Computed values

formula	symmetry	measured	theory	cell volume per atom [Å3/atom]
tetragonal gold(I) chloride	No. 138	-	vdW-DF-cx	25
hexagonal BaSn3	No. 194	volume = 30.93 Å³/atom (120 K, diffraction)	DFT (PBEsol)	30
monoclinic Li2CoF4	No. 12	-	PBE+U	12
tetragonal LiPb2Br5	No. 140	-	r2SCAN+rVV10	33
rhombohedral Li2Ca2(CO3)3	No. 155	-	r2SCAN meta-GGA	12
tetragonal Na2MgHgSn2	No. 123	-	r2SCAN+rVV10	24
tetragonal BaLaIn2	No. 139	-	r2SCAN meta-GGA	34
BaPtBi	P63/mmc	-	r2SCAN meta-GGA	32
LiTa3N4	Pnnm	-	r2SCAN meta-GGA	10
orthorhombic Re2BeAlSi2	No. 38	-	r2SCAN meta-GGA	13
monoclinic Cs3Ag2Ge2Cl9	No. 8	-	r2SCAN meta-GGA	30
rhombohedral tin(IV) fluoride	No. 160	SnF4 (I4/mmm): volume = 13.01 Å³/atom (diffraction)	r2SCAN meta-GGA	12
hexagonal ThMn2Al3	No. 191	-	DFT (PBE)	18
Li4O(SO4)	F-43m	-	r2SCAN+rVV10	12
Y2AlNbO7	Cm	-	r2SCAN meta-GGA	15
tetragonal Ru2GaAl2	No. 107	-	r2SCAN meta-GGA	14
RbGeAs	P63mc	-	r2SCAN meta-GGA	29
monoclinic Sr3SnSeS3	No. 8	-	HSE06 hybrid DFT	28
tetragonal Y2MgGe2	No. 127	-	r2SCAN meta-GGA	22
HfZrF8	C2	-	rev-vdW-DF2	11
tetragonal HgInGa3	No. 107	-	r2SCAN meta-GGA	22
monoclinic RbHf2AsS3	No. 8	-	r2SCAN+rVV10	27
triclinic La17Sc15O48	No. 2	-	r2SCAN meta-GGA	14
monoclinic NaNbO2(OH)2	No. 7	-	DFT (PBEsol)	10
triclinic Ti2O3(C2O4)	No. 2	-	r2SCAN+D4	11
orthorhombic ScPtP	No. 62	-	r2SCAN+rVV10	16
tetragonal CaRh2P2	No. 139	-	DFT (PBEsol)	15
cubic PtInGa	No. 216	-	DFT (PBE)	21
tetragonal HfTi2Ru3	No. 123	-	r2SCAN meta-GGA	15
CsInSBr2	Cm	-	r2SCAN+rVV10	34
tetragonal K2AuH2	No. 139	-	r2SCAN+rVV10	27
monoclinic RbKWO4	No. 12	-	r2SCAN+rVV10	19